Computed values

| Compound | Symmetry | System | observed | Functional | Result |
|---|---|---|---|---|---|
| rhombohedral GdFeH<sub>6</sub> | R-3m, no. 166 | element: H | - | a learned potential, harmonic, on a structure that the potential relaxed and DFT didn't | lowest Γ-point optical phonon frequency from a machine-learned potential (negative if imaginary) 82 cm⁻¹; highest Γ-point phonon frequency without LO-TO splitting (machine-learning potential) 1949 cm⁻¹; lowest phonon frequency at cell-doubling wavevectors from a machine-learning potential (negative if imaginary) -201 cm⁻¹; largest imaginary phonon frequency from a machine-learning potential (given as negative, 0 if none) -201 cm⁻¹; maximum phonon frequency (machine-learning potential) 1974 cm⁻¹ |
| InAlO2 | I-42d | - | - | HSE06 | atomic volume 15 Å3/atom |
| orthorhombic Be<sub>2</sub>TiO<sub>4</sub> | P2<sub>1</sub>2<sub>1</sub>2, no. 18 | - | - | r²SCAN | mass density 3.52 g cm⁻³; decomposition energy (negative if stable) 94 meV per atom; cohesive energy 6.41 eV atom⁻¹ |
| tetragonal Hf<sub>3</sub>Ge<sub>2</sub> | P4/mbm, no. 127 | - | - | r²SCAN | ΔH<sub>f</sub> -0.8 eV atom⁻¹ |
| Mg2Ga2Se5 | Imm2 | - | - | r²SCAN | mass density 4.12 g cm⁻³; decomposition energy (negative if stable) 49 meV per atom; cohesive energy 3.42 eV atom⁻¹ |
| rhombohedral Sr<sub>4</sub>NiPt | R-3m, no. 166 | - | - | PBEsol | magnetic moment 0.0 μB/atom |
| hexagonal SrAuAs | P6<sub>3</sub>/mmc, no. 194 | - | - | r²SCAN | atomic volume 25 Å3/atom |
| NaY(IO3)4 | Cc | - | - | r2SCAN+rVV10 | ΔH<sub>f</sub> -1.1 eV atom⁻¹ |
| cubic LiCuAl<sub>2</sub> | Fm-3m, no. 225 | - | - | isotropic Eliashberg theory in PBEsol | superconducting critical temperature T<sub>c</sub> from the isotropic Eliashberg equations 0.0 K |
| perovskite CdTiO<sub>3</sub> | Pnma, no. 62 | - | CdTiO3 (R-3): formation enthalpy = -1231 kJ/mol (298 K, Barin's thermochemical tables) | r2SCAN+U | ΔH<sub>f</sub> -2.5 eV atom⁻¹ |
| trigonal Co<sub>3</sub>Al<sub>2</sub>Si<sub>4</sub> | P-3m1, no. 164 | - | - | r²SCAN | magnetic moment 0.0 μB/atom |
| orthorhombic ScPtZn | Cmcm, no. 63 | - | - | PBEsol with the coupling to phonons | electronic specific heat coefficient γ 4.25 mJ/(mol K²) |